DFT results

GGA-PBEsol gives ordered Cd0.5Zn0.5S (Pm) (-0.75% (001) biaxial strain) a theoretical Eg of 1.26 eV. GGA-PBE gives In2O3S3V2 (C2) a shortest O–neighbor distance in the first coordination shell of 1.891 Å and a maximum first-shell bond length around oxygen of 2.144 Å. rigid-ion Morse (force field) gives O8SnTi2Zr (I-4) (-2.4% strain applied along the [001] axis) a cell volume per atom of 10.9 Å³ per atom. r2SCAN0 gives Pb2SnTiO6 (I4/m) a theoretical minimum direct band gap of 4.689 eV. HSE06@PBE gives β-N4Si3 a theoretical minimum direct band gap of 5.955 eV. Experiment gives N4Si3 (c (cubic), Fd-3m) a band gap of 4.8 eV. GGA-PBEsol gives CsCl-type RuSi (Pm-3m) a density of states within about 0.2 eV of the Fermi energy of 0.128 states/eV per atom. r2SCAN meta-GGA gives NbP (I41md) a cell volume per atom of 15.9 Å³ per atom. RPBE gives InN3ScY (Cmcm) a hole effective mass (harmonic mean over directions) of 0.447 m_0. GGA-PBEsol predicts that AgNi2Sn (Fm-3m) (+3% strain applied along the [111] axis) has a density of states within about 0.2 eV of the Fermi energy of 0.556 states/eV per atom, a Fermi velocity averaged over the Fermi surface of 6.205 10⁵ m/s, a ΔE vs. the undeformed cell of 6.832 meV per atom and a uniaxial normal stress (compression negative) of 4.869 GPa. DFT-LDA predicts that GeNiPtSi (Pmn21) has a density of states within about 0.2 eV of the Fermi energy of 0.262 states/eV per atom. DFT-LDA gives alpha-O2Pt (P-3m1) (+1.2% (0001) biaxial strain) a cell volume per atom of 10.9 Å³ per atom. GGA-PBEsol predicts that AlGaIn2N4 (P3m1) (+0.8% strain applied along the [11-20] axis) has an electron effective mass of 0.10 m_0. PET-OMAD-S (machine-learned potential) gives δ3-MoN (+1.5% (0001) biaxial strain) a cell volume per atom of 10.0 Å³ per atom. When unstrained MoN (P63mc) is measured, the volume is 10.01 Å³/atom (diffraction). rSCAN gives a sheet of CaI2 (on the lattice of PbI2) a valence band maximum below the vacuum level of 7.13 eV. GGA-PBE predicts that CoIrRu2 (P3m1) (+2% biaxial strain in (0001), no Poisson relaxation) has a magnetic moment of 0.43 μB per atom. r2SCAN meta-GGA gives NiTi (P21/m) (-3% (010) biaxial strain) (remark: without LO-TO splitting) a maximum zone-center phonon frequency (no LO-TO splitting) of 273 cm^-1. GGA-PBE predicts that Mo3P4V (Pmm2) (+3% strain along [001], no Poisson relaxation) has a mean nearest-neighbor separation of 2.455 Å, a shortest P–neighbor distance in the first coordination shell of 2.439 Å and a maximum first-shell bond length around phosphorus of 2.509 Å. GGA-PBE gives ordered Sc0.5In0.5N (P4/nmm) an E_form of -0.75 eV/atom. GGA-PBEsol gives ordered RuGe0.5Si0.5 (P4/mmm) (remark: doubtful: it includes the strain energy of another functional's geometry) an E_form of -0.47 eV/atom. GGA-PBEsol predicts that a free-standing 2D crystal of SSe3SiSn (biaxially strained in plane by +1.2%) (remark: doubtful) has an E_vac − EF of 5.62 eV. r2SCAN meta-GGA predicts that NiAs-type CuSn (remark: without LO-TO splitting) has a maximum zone-center phonon frequency (no LO-TO splitting) of 231 cm^-1. PBE0 gives O6SnTi2 (C2) (-1% (001) biaxial strain) a theoretical minimum direct band gap of 6.098 eV. WC predicts that As4IKO6 (P6/mmm) has a theoretical minimum direct band gap of 2.769 eV. MACE-MPA-0 (machine-learned potential) predicts that Al4CuMgO8 (F-43m) (-1% strain applied along the [001] axis) has a ΔE vs. the undeformed cell of 0.448 meV per atom and a uniaxial normal stress (compression negative) of -1.452 GPa.